Relaxed structures from a DFT study of interstitial Pd in HfZrO4 (Cmmm)

They can include metastable forms and reference structures, such as a clean host or a free molecule. Learned potentials proposed many of the starting structures, and made any amorphous part.

A periodic cell (Hf12O48PdZr12), relaxed in r2SCAN with forces of up to 0.11 eV/Å left:
73
Lattice="6.855 -6.8707 0 -6.855 -6.8707 0 0 0 -9.7154" pbc="T T T"
Pd 1.717 -8.615 -9.184
O -0.069 -12.411 -8.081
Zr -0.062 -10.328 -8.07
O 3.694 -8.951 -8.051
O -3.381 -8.946 -8.11
Zr -3.413 -6.847 -8.1
Zr 3.539 -6.79 -8.08
O -0.009 -5.499 -8.114
O -3.357 -4.734 -8.107
O 3.536 -4.699 -8.088
Zr 0.036 -3.389 -8.1
O 0.008 -1.286 -8.113
O -0.22 -8.141 -8.043
Hf 0.011 -13.726 -6.474
Hf -3.391 -10.254 -6.472
O 1.383 -10.275 -6.512
O -4.771 -6.84 -6.509
O -2.092 -6.8 -6.464
Hf -0.009 -6.813 -6.493
O 2.095 -6.835 -6.526
Hf -3.372 -3.417 -6.496
O -1.286 -3.426 -6.465
O 1.395 -3.393 -6.507
O -1.316 -10.299 -6.424
O 4.79 -6.803 -6.428
O 0.058 -12.38 -4.87
O -3.391 -8.944 -4.862
O 3.454 -8.949 -4.883
O 0.028 -8.151 -4.882
Zr -3.442 -6.832 -4.87
Zr 3.385 -6.84 -4.86
O 0.032 -5.499 -4.878
O -3.404 -4.727 -4.878
O 3.42 -4.725 -4.869
Zr 0.063 -3.396 -4.87
O 0.015 -1.289 -4.861
Zr 0.086 -10.263 -4.85
Hf -0.018 -13.681 -3.25
Hf -3.353 -10.287 -3.251
O -1.285 -10.298 -3.257
O -2.1 -6.817 -3.273
Hf -0.022 -6.823 -3.271
O 4.764 -6.813 -3.266
Hf -3.351 -3.4 -3.27
O -1.275 -3.412 -3.268
O 1.411 -3.393 -3.251
O 1.41 -10.238 -3.218
O 2.073 -6.863 -3.219
O -4.785 -6.837 -3.248
O 3.595 -8.974 -1.686
O -0.128 -8.124 -1.695
Zr -3.449 -6.857 -1.653
O -0.002 -5.489 -1.659
O -3.359 -4.746 -1.671
Zr 0.083 -3.374 -1.651
O -0.022 -12.384 -1.647
Zr 0.054 -10.242 -1.615
O -3.392 -8.954 -1.631
Zr 3.446 -6.85 -1.629
O 3.486 -4.723 -1.641
O 0.019 -1.278 -1.63
Hf -0.083 -6.763 -0.051
Hf -3.284 -3.491 -0.052
Hf 0.02 -13.687 -0.019
O 1.379 -10.618 -0.019
Hf -3.392 -10.282 -0.017
O -1.313 -10.257 -0.024
O -4.769 -6.831 -0.007
O -2.109 -6.786 -0.033
O 4.792 -6.842 -0.029
O 2.096 -6.578 -0.011
O -1.263 -3.444 -0.035
O 1.397 -3.398 -0.004

A periodic cell (Hf12O48PdZr12, charge -1, atomic moments summing to 0.8 μB), relaxed in r2SCAN with forces of up to 0.17 eV/Å left:
73
Lattice="6.855 -6.8707 0 -6.855 -6.8707 0 0 0 -9.7154" pbc="T T T"
Hf -3.46 -10.251 -9.707
O -1.384 -10.306 -9.697
Hf 3.387 -10.319 -9.707
O -2.076 -6.791 -9.697
Hf 0.034 -6.825 -9.714
O 4.804 -6.832 -9.696
O -1.36 -3.472 -9.699
Hf 0.024 -0.025 -9.707
O 1.323 -10.569 -9.612
O 2.097 -6.552 -9.608
O -0.04 -12.458 -8.077
Zr -0.025 -10.338 -8.107
O -3.452 -8.923 -8.115
O 3.376 -8.939 -8.144
O 0.044 -8.2 -8.144
Zr -3.417 -6.816 -8.101
Zr 3.443 -6.805 -8.108
O -0.049 -5.555 -8.06
O -3.387 -4.717 -8.06
O 3.462 -4.679 -8.073
Zr -0.017 -3.458 -8.098
O 0.019 -1.349 -8.115
O -1.364 -10.265 -6.481
O 1.336 -10.296 -6.488
Hf -3.432 -10.244 -6.484
Hf 3.405 -10.221 -6.486
O -2.07 -6.91 -6.484
Hf 0.016 -6.919 -6.486
O 4.786 -6.873 -6.487
O -4.772 -6.835 -6.487
O 2.086 -6.845 -6.485
O -1.364 -3.36 -6.484
O 1.337 -3.435 -6.486
Hf -0.002 -0.024 -6.487
O -0.039 -12.46 -4.896
Zr -0.016 -10.333 -4.866
O -3.454 -8.921 -4.854
Zr -3.422 -6.816 -4.873
Zr 3.444 -6.804 -4.864
O -0.046 -5.552 -4.911
O -3.389 -4.716 -4.912
O 3.46 -4.682 -4.895
Zr -0.014 -3.453 -4.87
O 0.019 -1.347 -4.855
O 3.375 -8.94 -4.827
O 0.047 -8.2 -4.826
O 1.322 -10.584 -3.355
O 2.099 -6.563 -3.36
O -1.382 -10.311 -3.278
Hf 3.389 -10.321 -3.263
Hf -3.458 -10.249 -3.264
Hf -6.831 -6.889 -3.263
O -2.076 -6.79 -3.276
Hf 0.031 -6.819 -3.262
O 4.802 -6.836 -3.27
O -1.361 -3.475 -3.273
O -4.756 -6.834 -3.242
O 1.322 -3.437 -3.243
O -0.032 -12.486 -1.626
Zr -0.1 -10.439 -1.63
O 3.694 -8.963 -1.627
O -3.438 -8.929 -1.627
Pd 1.695 -8.567 -1.63
O -0.298 -8.176 -1.629
Zr -3.374 -6.839 -1.628
Zr 3.511 -6.703 -1.625
O -0.011 -5.532 -1.629
O -3.425 -4.734 -1.627
O 3.455 -4.653 -1.628
Zr -0.058 -3.431 -1.627
O 0.006 -1.341 -1.628
O -4.755 -6.833 -0.012
O 1.321 -3.435 -0.011

A periodic cell (Hf12O48PdZr12, charge -1, atomic moments summing to 0.8 μB), relaxed in r2SCAN with forces of up to 0.15 eV/Å left:
73
Lattice="6.855 -6.8707 0 -6.855 -6.8707 0 0 0 -9.7154" pbc="T T T"
O -1.379 -10.336 -9.702
O 1.303 -10.278 -9.659
Hf 3.39 -10.287 -9.689
Hf -6.794 -6.898 -9.685
Hf 0.07 -6.907 -9.684
O 2.162 -6.925 -9.653
O 4.834 -6.861 -9.704
Hf 3.392 -3.429 -9.68
O -4.729 -6.903 -9.641
O 1.331 -3.425 -9.64
O 0.033 -12.441 -8.067
Zr -0.041 -10.333 -8.07
O -3.37 -8.974 -8.069
O 3.464 -8.971 -8.074
O -0.001 -8.228 -8.072
Zr -3.333 -6.86 -8.064
Zr 3.503 -6.867 -8.069
O 0.039 -5.576 -8.069
O -3.434 -4.753 -8.074
O 3.427 -4.756 -8.064
Zr -0.06 -3.47 -8.063
O -0.027 -1.355 -8.069
O 1.297 -10.273 -6.485
Hf 3.387 -10.29 -6.463
Hf -6.781 -6.91 -6.451
O -4.722 -6.901 -6.485
Hf 0.077 -6.913 -6.458
O 2.162 -6.924 -6.482
O 1.326 -3.421 -6.481
O -1.379 -10.334 -6.439
O 4.84 -6.86 -6.438
O -2.019 -6.811 -6.407
O -1.378 -3.515 -6.407
Hf 3.389 -3.418 -6.447
Zr -0.032 -10.355 -4.852
O -3.443 -8.976 -4.851
O 3.402 -8.954 -4.859
O 0.05 -8.236 -4.85
Zr 3.498 -6.84 -4.851
O 0.299 -5.61 -4.92
O -3.708 -4.71 -4.924
O 0.051 -1.349 -4.854
O 0.038 -12.451 -4.826
Zr -3.408 -6.819 -4.814
O 3.414 -4.745 -4.824
Zr 0.015 -3.509 -4.816
O -1.363 -10.326 -3.212
Hf -3.433 -10.249 -3.213
O 1.274 -10.247 -3.214
Hf 3.286 -10.204 -3.227
O -1.995 -7.184 -3.196
Hf 0.171 -6.977 -3.21
O 2.185 -6.953 -3.216
O -4.761 -6.933 -3.214
O 4.821 -6.871 -3.209
O 1.362 -3.4 -3.212
O -1.396 -3.137 -3.215
Hf 0.037 -0.076 -3.213
Pd -1.705 -5.158 -3.133
O 0.045 -12.448 -1.598
Zr -0.034 -10.351 -1.573
O -3.459 -8.984 -1.564
O 3.405 -8.962 -1.579
O 0.059 -8.239 -1.575
Zr -3.434 -6.841 -1.594
Zr 3.479 -6.839 -1.575
O 3.419 -4.747 -1.598
Zr 0.035 -3.487 -1.591
O 0.058 -1.343 -1.567
O 0.318 -5.612 -1.505
O -3.684 -4.723 -1.512
O -2.023 -6.821 -0.01
O -1.37 -3.506 -0.011

A periodic cell (Hf12O48PdZr12, charge -2), relaxed in r2SCAN with forces of up to 0.12 eV/Å left:
73
Lattice="6.855 -6.8707 0 -6.855 -6.8707 0 0 0 -9.7154" pbc="T T T"
O -1.349 -10.363 -9.683
O 1.335 -10.328 -9.705
O -2.043 -6.886 -9.705
O 2.058 -6.874 -9.701
O -4.757 -6.84 -9.712
Hf 0.014 -6.842 -9.703
O 4.758 -6.83 -9.695
Hf -3.455 -3.498 -9.705
O -1.363 -3.472 -9.714
O 1.347 -3.499 -9.708
Hf 3.427 -3.528 -9.702
O -3.416 -9.009 -8.169
O -0.012 -1.349 -8.174
O 0.055 -12.432 -8.131
Zr 0.003 -10.336 -8.069
O 3.381 -9.03 -8.141
O 0.011 -8.193 -8.11
Zr -3.352 -6.889 -8.086
Zr 3.386 -6.896 -8.061
O -0.018 -5.553 -8.058
Zr -0.028 -3.424 -8.104
O -3.408 -4.777 -8.049
O 3.427 -4.767 -8.02
O 4.746 -7.21 -6.612
O -4.746 -7.12 -6.635
O 1.391 -10.293 -6.506
Hf -3.469 -10.167 -6.474
O -1.363 -10.072 -6.53
Hf -6.804 -6.899 -6.474
Hf -3.372 -3.392 -6.476
O -1.323 -3.422 -6.46
O 1.328 -3.376 -6.511
O -2.119 -6.869 -6.42
Hf -0.048 -6.922 -6.447
O 2.064 -6.895 -6.441
Pd -1.524 -12.04 -5.501
O 0.002 -5.556 -4.853
O -3.34 -4.717 -4.851
O -0.013 -1.363 -4.854
O 1.08 -12.64 -4.819
Zr 0.211 -10.351 -4.805
O 3.392 -9.003 -4.824
O -3.493 -8.939 -4.832
O 0.037 -8.226 -4.83
Zr 3.482 -6.899 -4.809
Zr -3.776 -6.754 -4.822
O 3.19 -4.703 -4.818
Zr 0.067 -3.454 -4.84
Hf -0.045 -13.667 -3.339
O -2.138 -6.857 -3.277
Hf -3.399 -10.24 -3.227
O -1.323 -10.18 -3.196
Hf -0.057 -6.88 -3.238
O 2.058 -6.893 -3.218
Hf -3.368 -3.429 -3.202
O -1.317 -3.44 -3.239
O 1.352 -3.399 -3.192
O 1.394 -10.317 -3.137
O 4.746 -7.111 -3.093
O -4.797 -7.112 -3.035
O -0.039 -12.403 -1.671
O 3.449 -4.78 -1.657
Zr -0.039 -10.294 -1.59
O 3.408 -9.029 -1.561
O -0.017 -8.18 -1.593
Zr -3.387 -6.917 -1.605
Zr 3.4 -6.901 -1.602
O -0.017 -5.542 -1.629
O -3.404 -4.791 -1.629
Zr 0.003 -3.391 -1.61
O -0.025 -1.326 -1.62
O -3.381 -9.03 -1.54
Hf 0.006 -0.008 -0.037

A periodic cell (Hf12O48PdZr12, charge +2), relaxed in r2SCAN with forces of up to 0.12 eV/Å left:
73
Lattice="6.855 -6.8707 0 -6.855 -6.8707 0 0 0 -9.7154" pbc="T T T"
Hf 0.005 -13.72 -9.689
Hf -3.434 -10.275 -9.682
O -1.351 -10.311 -9.665
O -4.78 -6.875 -9.685
O -2.098 -6.869 -9.684
Hf -0.016 -6.894 -9.67
O 4.765 -6.9 -9.688
O 1.354 -3.429 -9.688
O 0.012 -12.409 -8.077
Zr 0.056 -10.302 -8.087
O -3.428 -8.979 -8.08
O 3.401 -8.978 -8.119
O 0.022 -8.195 -8.053
Zr -3.395 -6.87 -8.072
Zr 3.368 -6.872 -8.089
O 3.411 -4.765 -8.097
O -3.432 -4.74 -8.148
Zr -0.037 -3.434 -8.102
O -0.005 -1.324 -8.093
O 0.001 -5.563 -8.026
O -1.341 -10.277 -6.486
Hf 3.439 -10.283 -6.504
O -4.786 -6.874 -6.485
O 4.773 -6.861 -6.508
Hf 3.418 -3.456 -6.484
O -1.334 -3.438 -6.489
O 1.348 -3.429 -6.488
Hf 0.001 -0.026 -6.492
O 1.348 -10.282 -6.432
O -2.066 -6.949 -6.428
Hf 0.016 -6.864 -6.449
O 2.092 -6.906 -6.421
O -3.419 -4.816 -4.955
O -0.031 -12.434 -4.861
Zr -0.074 -10.392 -4.89
O 3.613 -9.043 -4.871
Zr -3.495 -6.932 -4.868
Zr 3.527 -6.885 -4.881
O -0.058 -5.525 -4.874
O 3.481 -4.774 -4.863
Zr 0.036 -3.398 -4.886
O -3.444 -9.007 -4.848
O -0.011 -1.316 -4.835
O 0.183 -8.201 -4.62
Hf -3.259 -3.686 -3.305
Hf -0.002 -13.722 -3.213
O 1.371 -10.534 -3.228
O -1.348 -10.294 -3.246
Pd 1.713 -8.586 -3.227
O -4.795 -6.851 -3.215
O 4.771 -6.881 -3.212
O -2.155 -6.765 -3.243
Hf -0.174 -6.617 -3.153
O 2.053 -6.638 -3.228
O -1.277 -3.54 -3.215
O 1.363 -3.453 -3.242
Hf 3.425 -3.452 -3.243
O 3.241 -8.974 -1.834
O -0.059 -12.401 -1.594
Zr -0.105 -10.29 -1.575
O -3.421 -8.987 -1.623
O -0.188 -8.132 -1.587
Zr -3.469 -6.904 -1.571
Zr 3.497 -6.781 -1.567
O -3.373 -4.778 -1.583
O 3.457 -4.74 -1.596
Zr 0.063 -3.372 -1.59
O 0.013 -1.297 -1.61
O -0.015 -5.488 -1.502
O 1.331 -10.268 -0.038
Hf 3.407 -10.307 -0.009
O 2.074 -6.892 -0.026
O -1.367 -3.353 -0.029

A periodic cell (Hf12O48PdZr12), relaxed in r2SCAN with forces of up to 0.16 eV/Å left:
73
Lattice="6.855 -6.8707 0 -6.855 -6.8707 0 0 0 -9.7154" pbc="T T T"
Hf -3.384 -10.309 -9.71
O -1.311 -10.319 -9.676
Hf 6.814 -6.85 -9.71
O -2.134 -6.837 -9.692
Hf -0.053 -6.85 -9.713
O 4.741 -6.84 -9.677
Hf -3.372 -3.436 -9.713
O -1.29 -3.448 -9.692
O 0.034 -12.398 -8.097
Zr 0.082 -10.286 -8.097
O -3.411 -8.981 -8.098
O 3.439 -8.981 -8.097
O -0.009 -8.179 -8.097
Zr -3.474 -6.862 -8.098
Zr 3.348 -6.873 -8.097
O 0.004 -5.528 -8.098
O -3.428 -4.761 -8.097
O 3.396 -4.761 -8.097
Zr 0.049 -3.426 -8.097
O -0.014 -1.308 -8.096
Hf -3.384 -10.309 -6.484
O -1.311 -10.319 -6.517
O -4.816 -6.869 -6.468
Hf -0.053 -6.852 -6.482
Hf 6.814 -6.85 -6.484
O -2.135 -6.84 -6.503
O 4.741 -6.841 -6.518
O -1.29 -3.451 -6.502
Hf -3.372 -3.439 -6.482
O 1.391 -3.416 -6.468
O 1.385 -10.252 -6.438
O 2.045 -6.906 -6.439
O -0.062 -12.399 -4.88
Zr -0.021 -10.269 -4.873
O 3.676 -9.014 -4.909
O -0.25 -8.144 -4.908
Zr -3.475 -6.901 -4.878
Zr 3.451 -6.891 -4.874
O -0.034 -5.509 -4.884
O -3.391 -4.78 -4.883
O 3.491 -4.76 -4.881
Zr 0.051 -3.388 -4.878
O -0.015 -1.297 -4.85
O -3.41 -8.992 -4.85
Hf -0.021 -13.68 -3.238
O 1.375 -10.583 -3.238
O -1.327 -10.293 -3.239
Pd 1.715 -8.579 -3.237
O -4.808 -6.857 -3.239
O 4.758 -6.867 -3.24
O -2.162 -6.785 -3.239
Hf -0.155 -6.729 -3.24
O 2.055 -6.575 -3.24
Hf -3.27 -3.559 -3.239
O -1.263 -3.504 -3.24
Hf 3.451 -3.48 -3.24
O 1.383 -3.432 -3.239
O -0.061 -12.4 -1.598
Zr -0.021 -10.269 -1.604
O -3.41 -8.992 -1.629
O 3.68 -9.015 -1.571
O -0.246 -8.145 -1.57
Zr -3.476 -6.901 -1.601
Zr 3.452 -6.89 -1.605
O -0.035 -5.509 -1.595
O -3.392 -4.779 -1.595
O 3.493 -4.76 -1.598
Zr 0.05 -3.388 -1.6
O -0.015 -1.298 -1.629
O 1.385 -10.254 -0.04
O -4.816 -6.873 -0.011
O 2.045 -6.907 -0.041
O 1.391 -3.419 -0.011

A periodic cell (Hf12O48PdZr12, charge -2), relaxed in r2SCAN:
73
Lattice="6.855 -6.8707 0 -6.855 -6.8707 0 0 0 -9.7154" pbc="T T T"
O -1.384 -10.312 -9.711
Hf -6.813 -6.848 -9.693
O -2.092 -6.818 -9.685
O 2.089 -6.731 -9.686
O 1.305 -10.526 -9.584
O 4.807 -6.862 -9.627
O -1.385 -3.666 -9.527
O 3.376 -8.95 -8.16
O -0.032 -12.447 -8.053
Zr -0.044 -10.318 -8.094
O -3.458 -8.96 -8.119
O 0.003 -8.198 -8.147
Zr -3.439 -6.811 -8.102
Zr 3.374 -6.841 -8.081
O -3.47 -4.744 -8.114
O 3.392 -4.727 -8.084
Zr 0.025 -3.465 -8.095
O 0.006 -1.339 -8.12
O 0.034 -5.579 -8.031
Hf -3.429 -10.261 -6.478
O -1.384 -10.294 -6.478
Hf 3.418 -10.296 -6.526
O 1.316 -10.249 -6.472
O -4.804 -6.89 -6.489
O -2.096 -6.913 -6.485
Hf -0.015 -6.945 -6.476
O 2.064 -6.91 -6.457
O 4.747 -6.871 -6.481
O -1.345 -3.394 -6.489
O 1.368 -3.432 -6.479
Hf -0.042 -0.043 -6.48
O -0.06 -12.448 -4.915
O 3.471 -8.979 -4.91
Zr -3.468 -6.842 -4.878
O -0.007 -5.556 -4.945
O -3.455 -4.767 -4.949
O 3.426 -4.74 -4.886
Zr 0.061 -3.436 -4.859
Zr -0.056 -10.315 -4.837
O -3.457 -8.97 -4.834
O -0.018 -8.184 -4.795
Zr 3.417 -6.884 -4.843
O 0.002 -1.325 -4.826
O 1.306 -10.626 -3.39
O -1.334 -3.665 -3.408
Hf 0.038 -13.683 -3.252
O -2.114 -6.792 -3.284
O 4.803 -6.841 -3.278
O 2.049 -6.616 -3.307
O -1.377 -10.314 -3.216
O -4.767 -6.842 -3.236
Hf -0.057 -6.713 -3.248
Hf 3.365 -3.471 -3.224
Hf -3.39 -3.447 -3.249
O 1.296 -3.417 -3.199
Pd 1.887 -8.585 -2.28
O -0.046 -12.421 -1.599
Zr 0.042 -10.317 -1.585
O 4.489 -9.186 -1.589
O -3.44 -8.975 -1.63
O -0.249 -8.121 -1.595
Zr -3.38 -6.873 -1.617
Zr 3.622 -6.899 -1.579
O -0.08 -5.485 -1.606
O -3.458 -4.781 -1.631
O 3.448 -4.773 -1.605
Zr -0.367 -3.301 -1.595
O 0.073 -1.264 -1.626
Hf 3.368 -10.216 -0.11
O 1.274 -3.402 -0.053
O -4.761 -6.859 -0.015
Hf 0.012 -6.787 -0.002
Hf 3.354 -3.429 -0.014

A periodic cell (Hf12O48PdZr12, charge -1, atomic moments summing to 0.8 μB), relaxed in r2SCAN with forces of up to 0.19 eV/Å left:
73
Lattice="6.855 -6.8707 0 -6.855 -6.8707 0 0 0 -9.7154" pbc="T T T"
O -1.312 -10.316 -9.677
O -2.141 -6.829 -9.688
Hf -0.053 -6.833 -9.712
O 4.74 -6.846 -9.674
Hf 6.803 -6.841 -9.713
Hf -3.372 -3.451 -9.708
O -1.281 -3.462 -9.684
O 0.037 -12.39 -8.097
Zr 0.081 -10.277 -8.098
O -3.413 -8.989 -8.098
O 3.445 -8.989 -8.093
O -0.015 -8.17 -8.1
Zr -3.483 -6.876 -8.097
Zr 3.349 -6.883 -8.097
O 0.01 -5.515 -8.099
O -3.435 -4.773 -8.095
O 3.393 -4.769 -8.097
Zr 0.058 -3.413 -8.098
O -0.012 -1.3 -8.095
Hf -3.373 -10.318 -6.481
O -1.309 -10.313 -6.52
O -4.82 -6.877 -6.466
O -2.144 -6.827 -6.51
Hf -0.053 -6.837 -6.487
O 4.742 -6.843 -6.517
Hf 6.807 -6.84 -6.478
Hf -3.372 -3.456 -6.482
O -1.284 -3.46 -6.506
O 1.396 -3.41 -6.465
O 1.39 -10.236 -6.437
O 2.036 -6.924 -6.436
O -0.037 -12.392 -4.88
Zr -0.005 -10.243 -4.854
O -3.406 -8.996 -4.851
O 3.707 -9.023 -4.937
O -0.298 -8.129 -4.942
Zr -3.471 -6.898 -4.877
Zr 3.436 -6.918 -4.857
O -0.042 -5.504 -4.882
O -3.392 -4.781 -4.877
O 3.472 -4.768 -4.884
Zr 0.053 -3.39 -4.878
O -0.025 -1.291 -4.849
Hf -0.023 -13.665 -3.237
O 1.417 -10.588 -3.229
O -1.34 -10.344 -3.241
Pd 1.715 -8.579 -3.238
O -4.808 -6.864 -3.24
O -2.17 -6.79 -3.238
Hf -0.159 -6.758 -3.247
O 4.77 -6.816 -3.237
O 2.013 -6.571 -3.249
Hf -3.266 -3.53 -3.232
O -1.254 -3.498 -3.24
Hf 3.453 -3.494 -3.241
O 1.383 -3.424 -3.238
O -0.042 -12.392 -1.594
Zr -0.006 -10.242 -1.621
O -3.4 -8.997 -1.629
Zr -3.477 -6.899 -1.6
Zr 3.436 -6.916 -1.624
O -0.033 -5.508 -1.602
O -3.382 -4.785 -1.597
O 3.467 -4.767 -1.599
Zr 0.046 -3.39 -1.601
O -0.019 -1.293 -1.627
O 3.729 -9.03 -1.536
O -0.276 -8.137 -1.542
Hf -3.377 -10.319 -0.001
O 1.394 -10.236 -0.043
O -4.821 -6.879 -0.014
O 2.04 -6.923 -0.042
O 1.395 -3.412 -0.013

A periodic cell (Hf12O48PdZr12, charge +1, atomic moments summing to 1 μB), relaxed in r2SCAN with forces of up to 0.15 eV/Å left:
73
Lattice="6.855 -6.8707 0 -6.855 -6.8707 0 0 0 -9.7154" pbc="T T T"
O -1.398 -10.33 -9.652
O -2.092 -6.805 -9.685
Hf -0.025 -6.811 -9.692
O 4.803 -6.837 -9.659
Hf -3.43 -3.488 -9.693
O -1.359 -3.492 -9.685
Hf 3.369 -3.381 -9.69
Hf 0.037 -0.043 -9.69
O 0.015 -12.432 -8.096
Zr 0.013 -10.317 -8.091
O -3.448 -8.961 -8.089
O 3.387 -8.972 -8.133
O 0.019 -8.198 -8.133
Zr -3.452 -6.856 -8.085
Zr 3.399 -6.854 -8.095
O -0.007 -5.555 -8.069
O -3.438 -4.742 -8.067
O 3.385 -4.739 -8.101
Zr 0.001 -3.441 -8.085
O 0.001 -1.336 -8.089
O -1.349 -10.312 -6.475
O 1.343 -10.285 -6.475
Hf 3.424 -10.252 -6.478
O -4.789 -6.858 -6.478
O -2.091 -6.89 -6.48
Hf -0.017 -6.916 -6.48
O 2.065 -6.884 -6.482
O 4.756 -6.856 -6.483
Hf 6.832 -6.859 -6.478
O -1.357 -3.407 -6.478
O 1.342 -3.439 -6.479
Hf 3.43 -3.438 -6.48
O 0.022 -12.43 -4.857
Zr 0.009 -10.314 -4.862
O -3.448 -8.962 -4.868
Zr -3.448 -6.857 -4.873
Zr 3.395 -6.852 -4.867
O -0.009 -5.555 -4.89
O -3.439 -4.742 -4.889
O 3.393 -4.736 -4.861
Zr 0.004 -3.442 -4.873
O 0.001 -1.337 -4.868
O 3.389 -8.971 -4.825
O 0.021 -8.196 -4.825
O -1.395 -10.332 -3.298
O -2.089 -6.804 -3.273
Hf -0.017 -6.809 -3.265
O 4.805 -6.838 -3.305
Hf -3.423 -3.487 -3.266
O -1.355 -3.492 -3.272
Hf 3.37 -3.384 -3.268
Hf 0.039 -0.046 -3.267
O 1.306 -10.386 -3.199
O -4.765 -6.866 -3.222
O 2.107 -6.752 -3.216
O 1.319 -3.432 -3.221
O -0.11 -12.482 -1.622
Zr -0.242 -10.462 -1.614
O -3.421 -8.956 -1.622
O 3.707 -8.968 -1.622
Pd 1.703 -8.583 -1.621
O -0.301 -8.2 -1.621
Zr -3.381 -6.86 -1.622
Zr 3.65 -6.707 -1.627
O -0.006 -5.549 -1.62
O -3.44 -4.749 -1.622
O 3.517 -4.686 -1.619
Zr -0.066 -3.437 -1.62
O -0.026 -1.342 -1.62
O 1.301 -10.416 -0.026
O -4.766 -6.866 -0.022
O 2.101 -6.783 -0.042
O 1.318 -3.431 -0.02

A periodic cell (Hf12O48PdZr12, charge +3, atomic moments summing to 1 μB), relaxed in r2SCAN with forces of up to 0.16 eV/Å left:
73
Lattice="6.855 -6.8707 0 -6.855 -6.8707 0 0 0 -9.7154" pbc="T T T"
O -1.364 -10.269 -9.687
Hf 3.387 -10.286 -9.706
Hf -6.822 -6.869 -9.689
O -4.755 -6.865 -9.681
Hf 0.033 -6.889 -9.702
O 4.791 -6.898 -9.694
O 1.331 -3.422 -9.682
Hf 3.396 -3.407 -9.686
O 0.009 -12.405 -8.094
Zr 0.039 -10.298 -8.096
O -3.434 -8.966 -8.095
O 3.381 -8.968 -8.104
O 0.049 -8.191 -8.09
Zr -3.347 -6.862 -8.095
Zr 3.391 -6.861 -8.099
O 0.003 -5.569 -8.084
O 3.421 -4.754 -8.099
O -3.428 -4.72 -8.111
Zr -0.078 -3.427 -8.1
O 0.01 -1.322 -8.099
O -1.36 -10.261 -6.5
Hf 3.397 -10.271 -6.492
Hf -6.821 -6.882 -6.508
O -4.755 -6.866 -6.512
Hf 0.043 -6.873 -6.488
O 4.794 -6.89 -6.507
O -1.376 -3.355 -6.456
O 1.33 -3.424 -6.513
Hf 3.398 -3.419 -6.506
O 1.322 -10.279 -6.437
O -2.04 -6.949 -6.444
O 2.113 -6.882 -6.436
O -3.396 -4.801 -4.958
O -0.032 -12.422 -4.872
Zr -0.111 -10.383 -4.902
O -3.448 -8.993 -4.852
Zr -3.474 -6.922 -4.891
Zr 3.551 -6.798 -4.904
O -0.037 -5.498 -4.939
O 3.468 -4.746 -4.873
Zr 0.047 -3.373 -4.894
O 0.017 -1.301 -4.849
O 3.355 -9.004 -4.721
O 0.167 -8.175 -4.648
Hf -3.26 -3.747 -3.256
O 1.363 -10.519 -3.24
O -1.359 -10.285 -3.243
Pd 1.715 -8.58 -3.239
Hf -6.837 -6.859 -3.236
O 4.789 -6.874 -3.236
O -4.777 -6.83 -3.237
O -2.139 -6.742 -3.242
O 2.067 -6.641 -3.238
Hf -0.165 -6.542 -3.222
O -1.286 -3.546 -3.237
O 1.352 -3.459 -3.241
Hf 3.412 -3.429 -3.242
O 3.263 -8.984 -1.831
O 0.075 -8.156 -1.758
O -0.038 -12.414 -1.606
Zr -0.121 -10.362 -1.575
O -3.442 -8.988 -1.629
Zr -3.472 -6.916 -1.584
Zr 3.542 -6.776 -1.576
O 3.463 -4.738 -1.606
Zr 0.049 -3.367 -1.587
O 0.024 -1.296 -1.626
O -0.029 -5.488 -1.521
O -3.388 -4.79 -1.54
O 1.317 -10.277 -0.043
O -2.048 -6.934 -0.023
O 2.109 -6.88 -0.041
O -1.385 -3.34 -0.035
